First-principles data

Compound, Symmetry, System, experiment, Functional, Remark, Result
barium magnesium oxide (BaMg2O3), Immm, "Br-for-O substitution (BrO) (6-fold site), 6.67% Br", -, DFT-PBEsol, -, calculated largest spacing between adjacent energy levels near the Fermi level 3.084 eV; calculated occupied-unoccupied gap 0.000 eV
RbK2SbBr6, R3, "Te substituting for Br (site 2 of 2), 1 in 18", -, DFT-HSE06, -, calculated largest spacing between adjacent energy levels near the Fermi level 1.637 eV; calculated occupied-unoccupied gap 1.478 eV; total magnetic moment per cell 1 μB; maximum spin magnetic moment on a single atom 0.531 μB
antiferrodistortive SrTiO3, -, "Sb-for-Ti substitution (SbTi), 1 in 8", "undoped SrTiO3 (perovskite, I4/mcm): band gap 3.22 eV (single crystal, 8 K, photoluminescence)", DFT-r2SCAN, "doubtful: the moment doesn't fit the electron count, so bands are partly filled on this k-mesh", calculated largest spacing between adjacent energy levels near the Fermi level 2.545 eV; calculated occupied-unoccupied gap 0.000 eV
Pt2SSe3, -, "neutral S on the Se site (SSe) (site 6 of 6) in a sheet, 36-atom cell", -, DFT-HSE06, -, calculated largest spacing between adjacent energy levels near the Fermi level 2.084 eV; calculated occupied-unoccupied gap 2.084 eV
indium gallium antimonide (InGa6Sb7), P1, "neutral Sb-site vacancy (VSb) (site 2 of 4), 28-atom cell", -, DFT-HSE06, -, calculated largest spacing between adjacent energy levels near the Fermi level 0.215 eV; calculated occupied-unoccupied gap 0.000 eV
B-type Sc2O3, C2/m, "Ti substituting for Sc (site 2 of 3), 1 in 18", "undoped Sc2O3 (Ia-3): optical gap 5.65 eV (polycrystal, Tauc analysis of the UV absorption edge)", DFT-HSE06, -, calculated largest spacing between adjacent energy levels near the Fermi level 2.719 eV; calculated occupied-unoccupied gap 2.419 eV; total magnetic moment per cell 1 μB; maximum spin magnetic moment on a single atom 0.840 μB
magnesium zinc oxide (MgZn2O3), P-3m1, "Ag-for-Zn substitution (AgZn) (site 2 of 2), 1 in 16", "MgZn2O3 (alloy, P63mc): band gap 3.99 eV (film, optical transmission)", DFT-r2SCAN, -, calculated largest spacing between adjacent energy levels near the Fermi level 0.989 eV; calculated occupied-unoccupied gap 0.000 eV
alpha-BiI, -, "Sn-for-Bi substitution (SnBi) (site 2 of 4), 6.25% Sn", "BiI (C2/m): band gap 0.17 eV (roughly, a direct gap, at 80 K, by angle-resolved photoemission, on a single crystal)", mTASK, -, calculated largest spacing between adjacent energy levels near the Fermi level 0.697 eV; calculated occupied-unoccupied gap 0.697 eV
indium gallium aluminum phosphide (In6GaAlP8), R3m, "neutral In-site vacancy (VIn) (site 5 of 6), 48-atom cell", -, DFT-r2SCAN, doubtful, calculated largest spacing between adjacent energy levels near the Fermi level 0.426 eV
RbKTeF6, P3, "neutral Xe interstitial, 27-atom cell", -, MS0, -, calculated largest spacing between adjacent energy levels near the Fermi level 4.959 eV; calculated occupied-unoccupied gap 4.959 eV
Ag3PS4, Pmn21, "I-for-S substitution (IS) (site 2 of 3), 1 in 16", "undoped Ag3PS4 (Pmn21): band gap 2.43 eV (powder, diffuse reflectance)", TASK, doubtful, calculated largest spacing between adjacent energy levels near the Fermi level 0.904 eV
nickel zinc oxide (Ni3ZnO7), R-3, "S-for-O substitution (SO) (next to 3 Ni), 1 in 28", -, DFT-HSE06, -, calculated largest spacing between adjacent energy levels near the Fermi level 2.376 eV; calculated occupied-unoccupied gap 2.376 eV
InHS, P-1, -, -, HSE06+D3(BJ), -, calculated largest spacing between adjacent energy levels near the Fermi level 2.507 eV; calculated occupied-unoccupied gap 2.507 eV
HgTeSe2, C2/m, "neutral Te on the Hg site (TeHg), 36-atom cell", -, r2SCAN+D4, -, calculated largest spacing between adjacent energy levels near the Fermi level 0.234 eV; calculated occupied-unoccupied gap 0.234 eV
HfZrS2Te2, -, "neutral Te vacancy in a sheet, 36-atom cell", -, DFT-HSE06, -, calculated largest spacing between adjacent energy levels near the Fermi level 0.657 eV
potassium iron oxide (K6Fe2O5), Cm, "H-for-O substitution (HO) (site 2 of 3), 1 in 10", -, DFT-HSE06, -, calculated largest spacing between adjacent energy levels near the Fermi level 1.421 eV; calculated occupied-unoccupied gap 1.421 eV; total magnetic moment per cell 1 μB; maximum spin magnetic moment on a single atom 3.444 μB